formula	space group	case	experiment	method	atomic volume [Å³/atom]
CdSO3	P21/m	-	-	DFT-PBEsol	12.5
rhombohedral C2CrTa	R-3m	-	-	DFT-PBEsol	9.8
rhombohedral ordered Si0.5Ge0.5	R-3m	-	-	DFT (LDA)	20.9
orthorhombic ordered Ta0.25Nb0.75P	Pmm2	-	-	DFT-PBE	16.0
tetragonal AlV	P4/mmm	-	-	SevenNet-l3i5 (machine-learned potential)	14.3
hexagonal CsI	P63/mmc	pressurized to 1 GPa	CsI (Pm-3m) at ambient pressure: volume 47.62 Å³/atom (diffraction)	PBE+D3	54.8
cubic Ni	Im-3m	-	Ni (Fm-3m): volume 10.94 Å³/atom (293 K, diffraction)	DFT-PBE	11.0
monoclinic B3Co4	C2/c	pressurized to 10 GPa	-	DFT-PBEsol	7.8
monoclinic P2W	-	uniaxial [001] strain of -1.2%	unstrained P2W (C2/m): volume 14.60 Å³/atom (diffraction)	DFT-r2SCAN	14.6
rock-salt BP	-	-	BP (F-43m): volume 11.77 Å³/atom (diffraction)	PET-OMat-S (machine-learned potential)	9.7
tetragonal ordered PbS0.2Se0.8	I4/mmm	-2.25% (110) biaxial strain	-	MACE-MPA-0 (machine-learned potential)	28.6
rock-salt GeS	-	-	GeS (Pnma): volume 20.48 Å³/atom (diffraction)	DFT-r2SCAN	19.6